Computed values

Crystal & lab value & Functional & Shear modulus (Hill average) [GPa] & Young's modulus (Hill average) [GPa] & Energy relative to the wurtzite structure [meV/atom] & Poisson's ratio (Hill average) & Longitudinal speed of sound in a polycrystal [km/s] \\
\hline
rocksalt gallium(III) nitride & GaN (P63mc): shear modulus = 123 GPa (isotropic average of measured elastic constants), Young's modulus = 294 GPa, Poisson's ratio = 0.183 (298 K); GaN (wurtzite, P63mc): longitudinal speed of sound = 8 km/s & GGA-PBEsol & 153.5 & 377.2 & 437.2 & 0.229 & 7.686 \\